Simulation summary

r2SCAN meta-GGA gives CaO (uniaxial strain ε = +3% along [110]) (remark: without LO-TO splitting) a highest zone-center phonon frequency of 310 cm⁻¹. In experiments on unstrained CaO (Fm-3m), the highest zone-centre phonon is 295 cm⁻¹ (infrared dielectric response).
rVV10 predicts that Tl2Ga2Se3Te (R3m) (+2.4% biaxial strain in the (0001) plane) (remark: without LO-TO splitting) has a highest zone-center phonon frequency of 248 cm⁻¹.